## Y3Zr2Sn2Sb (Cmcm, no. 63), pH: 7
a Pourbaix diagram (r²SCAN, with tabulated energies of ions and oxides) results
Gibbs free energy relative to the stable Pourbaix phases at 0 V and pH 7: 3.05 eV/atom
dissolved plus gaseous atom fraction on an O- and H-free basis (pH = 7, E = 0 V): 38 %
Pilling–Bedworth ratio for the O-containing solids formed at pH 7 and 0 V: 0.7

## CsMg2(BF4)5 (P-1, no. 2)
r²SCAN, for its lowest face results
surface energy γ: 0.06 J/m²
ionisation energy (IE) for this crystal face: 8.99 eV

## Ti2MnFe(110) surface (Fm-3m, no. 225)
r2SCAN meta-GGA results
workfunction: 4.4 eV

## SnClF3 (I41/a, no. 88), compare: mixture
BEEF-vdW results
BEEF-vdW formation energy: -2.104 eV/atom
BEEF-vdW ensemble spread in E_form: 0.164 eV/atom
uncertainty in the energy above the competing-phase mixture: 30 meV/atom
fraction of the ensemble in which it is lower in energy than the mixture of competing phases: 8 %

## Ni26Bi15S16 (Pm, no. 6)
r²SCAN+rVV10 results
bulk modulus B0: 72 GPa

## BaTi10Tc8Ge2 (P4/mmm)
r2SCAN meta-GGA results
surface energy γ of the lowest-energy face in its most stable termination: 0.03 J/m²
work function Φ for the most stable facet and termination: 2.45 eV

## Ni7V16O48 (P-1)
r²SCAN+U results
remark: the magnetic order is undecided
site magnetic moment (max.): 1.68 μB
saturation magnetic polarisation Js: 0.18 T
energetic preference for ferromagnetism over the lowest-lying alternative ordering: 0.0 meV per magnetic atom

## AgZn2RhO4 (P-3m1, no. 164)
HSE06 hybrid DFT results
E_form: -1.1 eV/atom

## LiSr15(O2)16 (Cm)
r²SCAN0 results
mass density: 4.63 g/cm^3
energy relative to the most stable decomposition products: 27 meV/atom

## LaYCoAlO6 (Pc, no. 7)
r2SCAN meta-GGA results
volume per atom: 11 Å³ per atom

## scheelite-type LuAsO4
r2SCAN meta-GGA results
mass density: 7.70 g/cm^3
energy relative to the most stable decomposition products: 7 meV/atom
cohesive energy (E_coh): 5.62 eV/atom

## Sn4B2O11 (P2/c, no. 13)
DD-r²SCANH with spin-orbit coupling results
calculated band gap: 4.7 eV